First-principles data

Formula & Space group & Case & Functional & Remark & Result & experimental value \\
\hline
WNi$_{3}$In$_{2}$ & P4/mmm & - & r2SCAN & - & lowest optical phonon at the zone centre (negative if imaginary) 81.23 cm⁻¹ & - \\
Al$_{4}$N$_{2}$AsSb & Pmm2 & - & PBEsol & - & energy of formation -0.5 eV per atom & - \\
InGaAlVAs$_{4}$ & Pm & [100] axis strained uniaxially by +0.8% & r2SCAN & - & longest distance from As to its first shell of neighbours 2.629 Å; mean transverse strain -0.210 % & - \\
VCl$_{2}$ & C2/m & +3% [010]/[001] shear strain & PBEsol+DMFT & - & calculated band gap 3.0 eV & - \\
tetragonal Fe2B & I4/mcm & - & HSE03 & without LO-TO splitting & top optical phonon 569 cm⁻¹ & - \\
CuGaGe & F$\bar{4}$3m & - & PBEsol & - & bulk modulus 93 GPa & - \\
NbLuS4 & #13 & - & OFR2 & - & mean electron mass 1.18 electron masses & - \\
rhombohedral Sb$_{2}$Te$_{3}$ & R$\bar{3}$m & [1$\bar{1}$00] axis strained uniaxially by +1.6% & LDA & - & lowest optical phonon at the zone centre (negative if imaginary) 52.54 cm⁻¹ & - \\
Cu$_{2}$HgSiSTe$_{2}$Se & Cm & +3.6% [001]/[010] shear strain & SOGGA & - & lowest optical phonon at the zone centre (negative if imaginary) 21.10 cm⁻¹ & - \\
Ga5AlP2As4 & R3 & - & r2SCAN & - & hole mass (harmonic mean over directions) 0.226 m_e & - \\
Zn$_{2}$Cd$_{4}$SeTe$_{5}$ & P3m1 & - & PBEsol & - & mean electron mass 0.06 electron masses & - \\
AlTi$_{5}$ & P$\bar{6}$m2 & P = 10 GPa & LAK & - & volume 16 Å³ per atom & - \\
Be$_{2}$SSe & P$\bar{4}$m2 & [110] axis strained uniaxially by +0.8% & HSE06 & - & calculated smallest direct gap 3.624 eV & - \\
SiSeS & P2$_{1}$ & - & LDA & doubtful: it includes the strain energy of another functional's geometry & energy of mixing from SiS2 and SiSe2 in the P21/c structure 4.483 meV/atom & - \\
Zn$_{7}$SeTe$_{6}$ & R3m & - & PBEsol & without LO-TO splitting & top optical phonon 221 cm⁻¹ & - \\
HfCo$_{2}$Au & P4/mmm & - & r2SCAN & - & lattice constant a 3.962 Å; lattice constant c 3.610 Å; density 14.46 g/cm³; mean distance to the nearest neighbour 2.680 Å; mean distance from Au to its 12 nearest neighbours 2.720 Å & - \\
NiAg$_{2}$Sn$_{2}$ & P$\bar{6}$m2 & at the lattice parameters of NiCu$_{2}$Sn$_{2}$ & MS2 & - & calculated band gap 0.0 eV & - \\
MgZnTe$_{2}$ & P$\bar{4}$m2 & biaxial ε$_{∥}$ = +1%, (100) plane & HSE06 & - & calculated smallest direct gap 2.378 eV & - \\
3R-AgAlO$_{2}$ & - & - & PBEsol & without LO-TO splitting & top optical phonon 693 cm⁻¹ & highest zone-centre phonon = 711 cm⁻¹ (3-layer polytype, powder, Raman) \\
BeMg2O3 & Imm2 & - & r2SCAN & - & volume 10 Å³ per atom & - \\
Hg4SSeTe2 & P-42m & - & Stillinger-Weber (force field) & - & lowest optical phonon at the zone centre (negative if imaginary) 53.61 cm⁻¹ & - \\
Eu$_{2}$FeH$_{6}$ & Fm$\bar{3}$m & biaxial ε$_{∥}$ = +0.5%, (001) plane & MACE-MPA-0 (machine-learned potential) & - & volume 11 Å³ per atom & - \\
Co$_{6}$N & P$\bar{3}$1m & - & PBEsol & - & volume 10 Å³ per atom & - \\
HfZr$_{3}$N$_{2}$ & Amm2 & - & LDA & - & density of states within about 0.2 eV of the Fermi level 0.505 states/eV per atom & - \\
Pb4HgS2Se3 & R3m & - & HSE06 & without LO-TO splitting & top optical phonon 231 cm⁻¹ & - \\
Ga$_{2}$Te$_{5}$ & I4/m & [001] axis strained uniaxially by +1.2% & AM05 & - & energy relative to the unstrained cell 0.738 meV/atom; uniaxial stress, positive in tension 0.661 GPa & - \\
VPbO$_{2}$ & R$\bar{3}$m & +2% [11$\bar{2}$0] uniaxial strain, lateral dimensions fixed & SevenNet-l3i5 (machine-learned potential) & - & energy relative to the unstrained cell 2.422 meV/atom; uniaxial stress, positive in tension 2.510 GPa & - \\
GaAl$_{2}$N$_{3}$ & Immm & [010] axis strained uniaxially by -2.4% & HSE06 & - & calculated band gap 4.2 eV & GaAl2N3 (alloy, P63mc): band gap = 4.87 eV (film, optical transmittance and reflectance) \\
HgSb$_{2}$S$_{2}$Cl$_{2}$ & C2/m & at the lattice parameters of HgSb$_{2}$Se$_{2}$Cl$_{2}$ & PBEsol & - & lowest optical phonon at the zone centre (negative if imaginary) 15.96 cm⁻¹ & - \\
NbNiAl & F$\bar{4}$3m & - & HSE06 & - & calculated band gap 0.0 eV & - \\
Mg$_{4}$TaNbN$_{6}$ & C2 & - & PBEsol & - & calculated band gap 0.9 eV & - \\
SrTiF5 & C2/c & - & PBEsol & - & largest spin moment on one atom 0.734 μB & - \\